Computed values

Within rev-vdW-DF2, AgGaSe2 [P-4m2] (remark: without LO-TO splitting) is found to have a top optical phonon of 226 cm-1. As measured, AgGaSe2 (I-42d) has a highest zone-centre phonon of 252.1 cm⁻¹ (polarised infrared spectroscopy). Within DFT (r2SCAN), TiTa3 [Cmcm] is found to have a volume of 17.8 Å³/atom. Within r2SCAN+D3(BJ)-ATM, Ag4F5Li [I4/m] is found to have an energy of formation of -1.54 eV/atom. Within r2SCAN+D3(BJ), Y2HfTiN2O4 [C2] is found to have a static permittivity of 41.1. Within DFT (PBEsol), Si2V [Fddd] (-1.5% equibiaxial strain in (100)) is found to have a volume of 12.1 Å³/atom. Measurements on unstrained Si2V (P6422) find a volume of 12.82 Å³/atom (diffraction). Within DFT (PBEsol), CNNbTa [P6_3mc] is found to have an energy of formation of -0.93 eV/atom. Within r2SCAN+SOC, Ir2TaZr [Pm] is found to have a density of states within about 0.2 eV of the Fermi level of 0.549 states/eV per atom and a mean Fermi velocity of 3.963 10⁵ m/s. CsRhTe2 [R-3m] was studied in hybrid DFT (HSE06), where its calculated band gap equals 1.16 eV. Within hybrid DFT (HSE06), zinc blende MgSe [F-43m] is found to have a calculated smallest direct gap of 3.622 eV. When it is measured, the band gap is 4.05 eV (zinc blende, 300 K). Pb3Sn3Se2Te4 [C2/m] (+3% biaxial strain in the (010) plane, other dimensions held) was studied in mBEEF, where its calculated band gap equals 0.49 eV. Within DFT (PBEsol), AuBa2 [Amm2] is found to have a volume of 41.9 Å³/atom. In4AlGaP2As4 [Cm] was studied in PET-MAD-S 1.6+D3(BJ) (machine-learned potential), where its lowest optical phonon at the zone centre (negative if imaginary) equals 44.06 cm⁻¹.